PBEsol predicts that Mn₂CoPb₃ in Cmmm (remark: doubtful) has a b lattice parameter of 9.393 Å. HSE06+D3 gives mercuric chloride in Pnma (remark: doubtful: two programs disagree under rev-vdW-DF2) a b lattice parameter of 6.163 Å and a unit-cell parameter c of 4.435 Å. In experiments on it, a = 12.735, b = 5.963, c = 4.325 Å (diffraction, on the paper's own axes). r2SCAN+D3(BJ) predicts that SiH₂F₂ in C2/c has a b lattice parameter of 4.102 Å, a unit-cell parameter c of 7.798 Å, a ρ_calc of 1.858 g cm⁻³, a mean nearest-neighbor separation of 1.518 Å and a ∠(a, c) of the conventional cell of 116.7 °. r2SCAN gives Tl₃AgH₄ in Imm2 (remark: doubtful) a b lattice parameter of 7.896 Å. r2SCAN+D3(BJ) predicts that C₁₀H₁₂P₂O₄ in P1̄ (P = 1 GPa) (remark: doubtful) has a b lattice parameter of 5.997 Å and a unit-cell parameter c of 8.761 Å. PBEsol gives Ag₂CdS₂ in P2₁/c (remark: doubtful) a b lattice parameter of 7.705 Å, a unit-cell parameter c of 6.826 Å and a ∠(a, c) of the conventional cell of 113.0 °. r2SCAN gives cupric oxide in Cmce (remark: doubtful) a b lattice parameter of 5.407 Å. r2SCAN predicts that Au₂CuIn₄ in C2/m (P = 1 GPa) has a b lattice parameter of 4.343 Å, a unit-cell parameter c of 5.647 Å, a ρ_calc of 10.46 g cm⁻³, a mean nearest-neighbor separation of 2.680 Å and a mean distance between the gold site and the 10 closest atoms of 2.895 Å. r2SCAN+D3(BJ) predicts that C₄H₆ in C2/m (remark: doubtful) has a b lattice parameter of 6.193 Å and a unit-cell parameter c of 3.951 Å. Experiment gives it a = 7.159, b = 6.455, c = 4.078 Å (5 K, high-resolution neutron powder diffraction, on the paper's own axes). r2SCAN+D3(BJ) gives C₇H₁₀O₅ in P2₁ (P = 2 GPa) (remark: doubtful: two programs disagree under rVV10) a b lattice parameter of 7.458 Å and a volume change of -10.17 %. HSE06 gives γ-tellurium dioxide in P2₁2₁2₁ a b lattice parameter of 4.937 Å, a unit-cell parameter c of 8.904 Å, a ρ_calc of 5.374 g cm⁻³, a mean nearest-neighbor separation of 1.862 Å, a min. Te–1NN distance of 1.849 Å and a first-shell Te bond distance (max.) of 2.149 Å. In the lab, it shows b = 4.881 Å (single crystal, 296 K, single-crystal X-ray diffraction, on the paper's own axes). In the lab, TeO2 (tetragonal, P41212) shows a density of 5.99 g/cm³ (298 K, X-ray density). HSE06+D3 gives BiN2F5 in Immm (remark: doubtful: two programs disagree under rev-vdW-DF2) a b lattice parameter of 7.634 Å and a unit-cell parameter c of 9.024 Å.